Simulation summary

According to PET-OMAD-S (machine-learned potential), InAsS [P21/m] has an enthalpy of formation of -0.36 eV per atom.
At the DFT-PBEsol level, In3P2Sb [Cm] shows an enthalpy of formation of -0.12 eV per atom.
According to r2SCAN+D3(BJ), MgSiO₃ [Pmma] has an enthalpy of formation of -3.04 eV per atom. Measurements on MgSiO3 (Pbca) find a formation enthalpy of -1546 kJ/mol (298.15 K, critical evaluation of calorimetric and phase-equilibrium data).
At the DFT-PBEsol level, Cu6SnTeSe4S4 [Imm2] shows an enthalpy of formation of -0.12 eV per atom.
According to optB88-vdW, CdTiBr6 [R-3] has an enthalpy of formation of -1.32 eV per atom.
According to DFT-PBEsol, SrRhSi6 [P4/mmm] has an enthalpy of formation of -0.37 eV per atom.
According to r2SCAN+rVV10, ordered GeSe₀.₅S₀.₅ [Pmc2₁] has an enthalpy of formation of -0.27 eV per atom.
At the rVV10 level, VSbO₅ [P4/nmm] (remark: doubtful: it relaxed to a cell whose proportions differ from the given one's by over 8%) shows an enthalpy of formation of -1.76 eV per atom.